Cl6CuInTi (space group P312)
functional: PBEsol
remark: doubtful
cell parameter along the c axis: 6.514 Å

Br6KMn (space group R-3)
functional: r2SCAN
remark: doubtful
cell parameter along the c axis: 18.44 Å

La4O12Ti3 (space group R-3), -1% isotropic strain within the (11-20) plane
functional: r2SCAN
cell parameter along the c axis: 25.94 Å
crystal density: 6.399 g/cm³
mean nearest-neighbor separation: 2.018 Å
min. O–1NN distance: 1.861 Å
maximum first-shell bond length around oxygen: 2.102 Å
out-of-plane strain normal to (11-20): 0.715 %
measured: unstrained La4O12Ti3 (R-3): a = 5.561, c = 26.24 Å (diffraction)

ordered In0.4Ga0.6As0.8Sb0.2 (space group I-4m2), -1% uniaxial strain parallel to [100]
functional: r2SCAN
cell parameter along the c axis: 29.92 Å
crystal density: 5.490 g/cm³
mean nearest-neighbor separation: 2.541 Å
min. Ga–1NN distance: 2.482 Å
maximum first-shell bond length around gallium: 2.498 Å
average Poisson strain: 0.235 %

CuGd2O4 (space group I4/mmm), -0.8% uniaxial strain parallel to [100]
functional: PBEsol
cell parameter along the c axis: 11.79 Å
crystal density: 8.393 g/cm³
mean nearest-neighbor separation: 2.112 Å
min. Cu–1NN distance: 1.914 Å
maximum first-shell bond length around copper: 1.937 Å
average Poisson strain: 0.264 %
measured: unstrained CuGd2O4 (tetragonal, I4/mmm): a = 3.89, c = 11.85 Å

InMnNZn2 (space group P4/mmm)
functional: PBEsol
remark: doubtful
cell parameter along the c axis: 3.964 Å

Cl4Li2Mn (space group I-4)
functional: HSE06
remark: doubtful: two programs disagree under PBEsol
cell parameter along the c axis: 11.15 Å

LiO6Ti2Y (space group R3), +1% uniaxial strain parallel to [11-20]
functional: HSE06
cell parameter along the c axis: 13.49 Å
crystal density: 4.386 g/cm³
mean nearest-neighbor separation: 1.918 Å
min. Y–1NN distance: 2.212 Å
maximum first-shell bond length around yttrium: 2.391 Å
average Poisson strain: -0.290 %